Calculated properties

Task: estimate the rev-vdW-DF2 result for Mo2 Sn1 Te8 Zr1 (space group P2/m) (under 4 GPa pressure).
Answer: volume 26 Å³ per atom

Q: What does DFT (PBEsol) give for Ag1 Cu5 P1 (space group P4/mmm) (+2.4% (100) biaxial strain)?
A: The volume is 13 Å³ per atom.

Q: What does MACE-MPA-0 (machine-learned potential) give for BaScIn2O6 (space group R-3)?
A: The volume is 16 Å³ per atom.

Task: estimate the DFT (PBEsol) result for Hf4 Mg1 Ni6 Ti1 (space group Imm2) (+1% (001) biaxial strain).
Answer: volume 15 Å³ per atom

Task: estimate the MACE-MPA-0 (machine-learned potential) result for Co4 Ge4 Ta1 V3 (space group P1̄).
Answer: volume 13 Å³ per atom

Task: estimate the r²SCAN+SOC result for Al5 Co4 Mo1 (space group P4/mmm).
Answer: volume 12 Å³ per atom

Task: estimate the r2SCAN meta-GGA result for Al1 Au5 Mn1 (space group P4/mmm).
Answer: volume 18 Å³ per atom

Task: estimate the DFT (PBEsol) result for Fe1 Mn4 Pd4 (space group C2/m) (remark: not the ground state).
Answer: volume 14 Å³ per atom

Q: What does PET-OMAD-S+D3(BJ) (machine-learned potential) give for C32H30O8S2 (space group P-1) (at 2 GPa)?
A: The volume is 8 Å³ per atom.
In experiments on C32H30O8S2 (P-1) at ambient pressure, the volume is 9.78 Å³/atom (100 K, diffraction).

Q: What does DFT (PBEsol) give for ordered PbSe₀.₇₅Te₀.₂₅ (space group P2/c)?
A: The volume is 30 Å³ per atom.

Task: estimate the r2SCAN meta-GGA result for ordered Ta₂.₅Nb₂.₅Mn (space group Pmm2) (Pmm2 atomic arrangement with 34% mixed pairs).
Answer: volume 17 Å³ per atom

Task: estimate the DFT (PBEsol) result for MoCo3Si4 (space group R3) (-0.5% biaxial strain in the (0001) plane).
Answer: volume 12 Å³ per atom